First-principles data

the gas-phase dissociative ionization e⁻ + TiMeF → TiF⁺ + CH3 + 2 e⁻; B2GP-PLYP-D3(BJ)//ωB97X-D3(BJ) (remark: not checked against measurements); 0 K thermochemical limit for the reaction 9.60 eV
PZT 50/50 in #160, Si substituting for Pb, lattice site of multiplicity 3 and Wyckoff letter a, bonded to 9 O, bond lengths averaging 2.77 Å; HSE; most positive thermodynamically stable charge state 2 e; lowest charge state that is stable 0.00 e
α-cristobalite SiO<sub>2</sub>(101) slab bearing 4.9 single silanols (≡Si-OH) per square nanometer of surface, band of the umbrella of CH3 bonded to N (2 modes per cell) at the reacting site after the step O-Hf(C5H5)(NMe2)2* → O-HfH(C5H5)(NMe2)* + MeN=CH2 (earlier: HfCp(NMe2)3 binds at O-H and loses NMe2 as HNMe2), A<sub>cell</sub> = 1.6 nm²; r²SCAN+rVV10 (remark: such values missed their lab check in r2SCAN+rVV10; the product may have lower forms); harmonic freq. (intensity-weighted avg.) 1454 cm^-1; ω<sub>harm</sub> (D in place of H) 1105 cm^-1
[In(H<sub>2</sub>O)<sub>6</sub>]³⁺(aq) + C<sub>5</sub>H<sub>7</sub>NO<sub>4</sub>²⁻(aq) ⇌ [In(C<sub>5</sub>H<sub>7</sub>NO<sub>4</sub>)(H<sub>2</sub>O)<sub>3</sub>]⁺(aq) + 3 H<sub>2</sub>O, ligand, in any protonation state: L-glutamate; DLPNO-CCSD(T)/CBS//B3LYP-D4 plus ωB97M-V/SMD solvation with no outer waters (remark: the same calculation in ωB97M-V/SMD missed its lab check; the method's mean absolute error on like measurements is 9.5 log units); log10 of the association constant at 25 °C 31.9
gaseous RhF3⁺, doublet, cation of: rhodium trifluoride; B2GP-PLYP-D3(BJ)//ωB97X-D3(BJ) (remark: a ground state's spin is unsure); change in electronic energy from doublet to quartet 0.03 eV
a-Ga-Zn-O (cation ratio Ga:Zn = 1:2), O atom (neighbours Ga at 1.86 Å (which has 5 O), Zn at 1.91 Å (4 O), Zn at 1.94 Å (4 O); 2.46 Å from the defect) at interstitial H (charge 0; as H on metal; nearest metals Zn at 1.8 Å, Zn at 1.8 Å, Zn at 2.0 Å, Zn at 2.6 Å and Ga at 2.8 Å); LAK on r²SCAN geometries (remark: a learned potential made the glass; the structure isn't a minimum in HSE06; this form is never the stable one in HSE06); isotropic hyperfine interaction constant of the ¹⁷O nucleus -12.7 MHz; principal value of A(¹⁷O) with the smallest magnitude 0.2 MHz; intermediate-magnitude ¹⁷O A-tensor principal component 0.3 MHz; ¹⁷O hyperfine principal value (largest in magnitude) -38.6 MHz
gaseous PbH2, name: lead dihydride; ωB97X-D3(BJ); net atomic charge of lead in the Hirshfeld scheme 0.30 e; Hirshfeld charge per H atom -0.15 e
the fcc Ir(111) / 2 atomic planes of bcc W(110) / fcc Ir(111) junction, listed from the bottom up, matched at 15:14:15 surface cells, strained by up to 1.8%, each crystal's close-packed rows turned from the last one's by 11° then 11°, the two leads twinned; RPBE (remark: the same calculation in r2SCAN missed its lab check; an idealized interface); work of adhesion between the W and the upper Ir 4.72 J m-2
CaAu in Cmcm, r2SCAN structure, axes a < c < b; r²SCAN + Boltzmann transport with a constant mean free path (remark: this method missed its lab check; a component's sign depends on the scattering that is assumed); ordinary Hall coefficient for B ∥ a and ω<sub>cτ</sub> ≪ 1 at 295 K (R<sub>H</sub> < 0 for electrons) -0.402 ×10⁻¹⁰ m³/C; ordinary low-field Hall coefficient R<sub>H</sub> for B ∥ b at 295 K (negative for electrons) 0.319 ×10⁻¹⁰ m³/C; ordinary weak-field Hall coefficient at 295 K with the field along the c axis (negative for electron-like carriers) -1.59 ×10⁻¹⁰ m³/C; ordinary Hall coefficient R<sub>0</sub> in the weak-field limit at 295 K, averaged over directions (negative for electron-like carriers) -0.556 ×10⁻¹⁰ m³/C
the gas-phase dissociation THF⁺ → C4H7O⁺ (SMILES [CH]1CCCO1) + H, parent molecule: tetrahydrofuran; ωB97M-V//ωB97X-D3(BJ) (remark: not checked against measurements); ΔE of dissociation at 0 K 0.82 eV
OH-terminated β-Ga<sub>2</sub>O<sub>3</sub>(010) (5.8 terminal and 5.8 bridging groups per nm²) after exchange of 5.8 OH groups per nm² for fluorine, removal of one surface atom as GaF3(g), A = 1.37 nm² per surface cell; rev-vdW-DF2//r²SCAN+rVV10 (remark: not checked against measurements; an upper bound); ΔE<sub>removal</sub> at the most favorable site found, with any ligands drawn from the surface 4.41 eV
gas-phase EI fragmentation POI + e⁻ → [PI]⁺ + O + 2e⁻; PBE0-D3(BJ)//ωB97X-D3(BJ) (remark: not checked against measurements); 0 K thermochemical limit for the reaction 14.75 eV
amorphous In-Zn oxide (In:Zn = 1:1), O vacancy (charge +1; the missing O was bonded to 1 In and 2 Zn; nearest metals Zn at 1.7 Å, Zn at 1.9 Å, In at 2.4 Å, In at 3.4 Å and Zn at 3.6 Å); r²SCAN (remark: not checked against measurements; a learned potential made the glass; it may ionize in a larger cell; this form is never the stable one in HSE06); overall ESR hyperfine broadening from In, Ga and H nuclei (standard deviation σ) 18.5 mT; standard deviation of the full EPR spectrum due to In, Ga and H hyperfine splittings excluding the largest-contributing nucleus 14.4 mT; spin-density participation ratio normalised to a cell of about 160 atoms 0.054
polar orthorhombic (Pca21) Hf0.5Zr0.5O2 with Co on 9.38% of the cation sites and compensating vacancies on 4.69% of the O sites, stress-free, one quasi-random Zr15Hf14Co3O61 cell; r²SCAN (remark: not checked against measurements); Hill-averaged bulk modulus 194 GPa; VRH shear modulus 84 GPa
diplatinum silicide(1 1 0) in #139, outer planes as cut: Pt2/Si/Pt2/Si at depths of 0.0/1.4/2.8/4.2 Å, axes: 4.0 × 4.0 × 6.0 Å; rev-vdW-DF2 (remark: not checked against measurements); WF 5.58 eV [experimental value: Pt2Si (I4/mmm): work function = 5.17 eV (photoemission in ultrahigh vacuum)]
gas-phase dissociation AlCl(NEtMe) → Al(NEtMe) + Cl; ωB97M-V//ωB97X-D3(BJ) (remark: not checked against measurements); bond dissociation energy (BDE) at 0 K 3.19 eV
adsorbate-free cubic-phase TaN(100) with structural distortion, surface Ta atom (bonded to 4 N, and to O of the adsorbate; level with the adsorbate-free surface's top heavy atom) beside reacted O3 (split into 3 × O (on Ta)), areal coverage of 0.65 per square nanometer; r²SCAN ΔSCF on r²SCAN+rVV10 geometries (remark: its lab check passed, but had no case like this; the thin slab distorts; the surface is metastable, as it has a lower form; the slab is probably too thin, so it may be 0.4 eV off; its calibration, in a metal, may not carry over; other products may be lower); binding energy of the Ta 4f7/2 photoemission line (zero at the Fermi level, calibrated using one measured line) 24.44 eV
cubic zinc sulfide, Ge substituting for Zn, lowest-energy structure taken separately for each charge; DD-r²SCAN (remark: not checked against measurements); (2+/+) double donor level above the valence band 1.88 eV; pressure coefficient of ε(+2/+1) − E<sub>V</sub> 1 meV/GPa; linear pressure coefficient of E<sub>CBM</sub> − ε(+2/+1) 61 meV/GPa
aluminum nitride, W substituting for Al, charge state +3, free-carrier scattering neglected, defect concentration 1 × 10²⁰ cm⁻³, directionally averaged; HSE06 (partly with r²SCAN force constants) + T-matrix and Boltzmann transport (remark: the same calculation in r2SCAN missed its lab check on dopants that give free carriers; the defect's scattering is probably a little low); phonon thermal conductivity degradation (T = 300 K) 74 %; 300 K thermal resistivity rise due to defects 8.6 m K/kW
a-InGaZnO<sub>4</sub> cooled at a rate of 270 × 10¹² K/s, Ga atom (bonded to 4 O; 3.45 Å from the defect) at an O vacancy (charge 0; the missing O was bonded to 1 In, 1 Ga and 2 Zn; nearest metals In at 1.6 Å, Zn at 1.8 Å, Ga at 2.3 Å, Zn at 2.8 Å and Ga at 3.4 Å); LAK on r²SCAN geometries (remark: such values missed their lab check; a learned potential made the glass); ⁷¹Ga quadrupole coupling constant (C_Q) 13.6 MHz
gas-phase reaction Cu(dmae) → Cu + dmae, dmae: 2-dimethylaminoethoxo; ωB97M(2)//PBE0-D3(BJ) (remark: not checked against measurements); bond dissociation energy at 298 K (as an enthalpy) 322.5 kJ/mol
OH-terminated amorphous HfO<sub>2</sub> (6.7 OH nm⁻²), reaction [C5H7O2]* + HfCp2Cl2 → Cl* + [C5H7O2]Hf(C5H5)2Cl* (HfCp2Cl2 = dichlorobis(cyclopentadienyl)hafnium) at a full inhibitor layer of acetylacetone (enol) (bound by Hacac + OH* → C5H7O2* + H2O; 3.3 per nm²), slab cell with a surface area of 1.19 nm²; rev-vdW-DF2//r²SCAN+rVV10 (remark: not checked against measurements; one patch of a glass that a learned potential made); reaction energy with the products still adsorbed, referenced to the separated reactants 0.13 eV
reaction of adsorbed cyclo[CCHCHCHCHCH] with adsorbed O to adsorbed cyclo[CCCHCHCHCH] and OH on Rh(111); optB88-vdW//rev-vdW-DF2 (remark: not checked against measurements); reaction energy E<sub>rxn</sub>, non-interacting separate adsorbates 0.54 eV
the gas-phase dissociative electron attachment e⁻ + CH2FCF3 → CF3CH2⁻ + F, parent molecule: 1,1,1,2-tetrafluoroethane; PBE0-D3(BJ)//ωB97X-D3(BJ) (remark: not checked against measurements); 0 K thermochemical limit for the reaction 3.27 eV